[r2SCAN+rVV10] cubic RuNiAl2 (Fm-3m, cubic), neutral Al on the Ru site, 32-atom host supercell, chemical potentials taken from the elemental phases: ΔE_f = 2.06 eV
[r2SCAN] monoclinic SiCO4 (P2, monoclinic), neutral O vacancy defect (site 3 of 6), 36-atom host supercell, chemical potentials taken from the elemental phases (remark: doubtful: it includes the strain energy of another functional's geometry): ΔE_f = 5.24 eV
[rev-vdW-DF2] monoclinic ordered SnS0.5Se0.5 (P21/m, monoclinic), two-dimensional crystal, 2 layers thick: IP = 4.57 eV
[PBE] orthorhombic MgGaAlO4 (Imma, orthorhombic): theoretical largest energy gap near the Fermi level = 3.964 eV, theoretical E_LUMO − E_HOMO = 3.964 eV
[PBE+D3(BJ)] 3R-WS2, two-dimensional crystal, 1-layer slab: cleavage energy = 0.55 J m⁻²
[PBEsol] NbCoPb (F-43m): a-axis lattice constant = 5.976 angstrom, volumetric mass density = 11.18 g/cm^3, mean nearest-neighbour (NN) spacing = 2.588 angstrom, separation of the closest pair of atoms = 2.588 angstrom
[LAK] Mg2CdZnO4 (R3m), (11-20) surface, 7.8 Å film: IP = 6.11 eV
[HSE06@PBE] HfSnS4, (110) film, about 8 Å thick ({100} on the underlying cubic axes): IP = 6.75 eV
[PBEsol] TaWN2 (P3m1), (11-20) surface, 4.5 Å film: mean nearest-neighbour (NN) spacing = 1.994 angstrom, extent of the slab's atomic coordinates along the surface normal = 3.290 angstrom, separation of the closest pair of atoms = 1.937 angstrom
[PET-OMat-S (machine-learned potential)] monoclinic Zn2Cd3S3Se2 (Cm, monoclinic): formation energy = -0.68 eV/atom
[PBEsol] FeAl2O4 (Fd-3m), neutral Li interstitial, 28-atom cell: net spin magnetization integrated over the cell = 0.034 μB, largest on-site spin moment = 3.013 μB
[SevenNet-l3i5 (machine-learned potential)] TaWSe4, neutral Se vacancy (next to 1 Ta and 2 W) in a sheet, 36-atom cell, from the pure elements: ΔE_f = 2.04 eV
[PBEsol] SiSn (P3m1), Mg substituting for Si (site 1 of 6), 5.56% Mg: a-axis lattice constant = 4.204 angstrom, c lattice constant = 21.28 angstrom, average of the 4 shortest interatomic distances from the doping site = 2.657 angstrom, relative variation of the volume per atom = 1.388 %
[PBE] cubic Si7C (P-43m, cubic), N-for-Si substitution (next to 1 C), substitution level 1/28 (remark: doubtful): density of states within about 0.4 eV of the Fermi energy = 0.135 states/eV per atom
[PET-MAD-S 1.6 (machine-learned potential)] orthorhombic Lu2Se3(010) surface (Immm, orthorhombic), 8.3-Å-thick slab: E_surf = 0.49 J m⁻²
[PBE] Fe2Ni (P-3m1): net magnetization = 1.95 Bohr magnetons per atom
[LDA] rhombohedral InGaZnO4 (R3m, rhombohedral), Hg-for-Ga substitution, substitution level 1/4 (remark: doubtful: the moment doesn't fit the electron count, so bands are partly filled on this k-mesh): net spin magnetization integrated over the cell = 0.500 μB, largest on-site spin moment = 0.107 μB
[PET-OMat-S (machine-learned potential)] TiCuAl4 (I-4m2), neutral Ti vacancy, 24-atom cell, from the pure elements: ΔE_f = 1.59 eV
[PBEsol] cubic PdCd3(111) surface (Pm-3m, cubic), 9.6-Å-thick slab: theoretical band gap = 0.00 eV
[HSE06@PBE] monoclinic WMoS2Se2 (Pm, monoclinic), two-dimensional crystal, 1-layer slab: theoretical band gap = 2.10 eV; vs measured: WMoS2Se2 (alloy, P63/mmc): optical gap 1.74 eV (nanostructure, UV-Vis absorbance)
[PBEsol] NbP (I41md), (110) surface, 7.0 Å film (remark: doubtful: it includes the strain energy of another functional's geometry): E_surf = 2.51 J m⁻²
[PBE] rhombohedral ordered Mg0.4Zn0.6O (R3m, rhombohedral), N-for-O substitution (site 4 of 5), dopant: N, 6.67%: a-axis lattice constant = 3.264 angstrom, c lattice constant = 40.06 angstrom, average of the 4 shortest interatomic distances from the doping site = 2.029 angstrom, relative variation of the volume per atom = 0.663 %
[HSE06@PBE] Ge3Si3N8 (R3), C substituting for N (next to 3 Ge), 1 in 16: theoretical E_LUMO − E_HOMO = 2.349 eV, net spin magnetization integrated over the cell = 1 μB, largest on-site spin moment = 0.241 μB
[PBE] wurtzite InP(10-10) surface (P63mc, hexagonal), 10.9-Å-thick slab: theoretical band gap = 0.97 eV; vs measured: InP (P63mc): band gap 1.42 eV (nanostructure, 300 K, photoluminescence)
[PBEsol] SnGeO4 (P-421m), (100) surface, 9.2 Å film: IP = 7.98 eV
[PET-OMat-S (machine-learned potential)] ThCr2Si2-type KNi2Se2, neutral K vacancy defect, 25-atom host supercell, chemical potentials taken from the elemental phases: ΔE_f = 1.33 eV
[PBEsol] Mn2CoNiP2 (Pmn21), (100) surface, 3.4 Å film: density of states within about 0.2 eV of the Fermi energy = 0.714 states/eV per atom, near-E_F spin polarization = -11.26 %, largest on-site spin moment = 3.096 μB
[LDA] rhombohedral YGaAl2O6 (R3, rhombohedral): m_e* = 0.37 m_0
[PBEsol] SnGeSSe (Pm), neutral S vacancy (next to 2 Ge and 1 Sn), 32-atom cell, from the pure elements (remark: doubtful: it includes the strain energy of another functional's geometry): ΔE_f = 2.10 eV
[PBE+D3(BJ)] 2H-TaS2, two-dimensional crystal, 2 layers thick: density of states within about 0.2 eV of the Fermi energy = 0.742 states/eV per atom
[rev-vdW-DF2] 1T-TiSe2 (P-3m1, trigonal): mean atomic volume = 21.4 A^3/atom; vs measured: volume 21.60 Å³/atom (diffraction)
[LAK] 2H-GaSb(10-10) surface, 3.7-Å-thick slab: theoretical min. direct gap = 1.881 eV; vs measured: GaSb (P63mc): band gap 0.84 eV (nanostructure, monochromated valence EELS onset)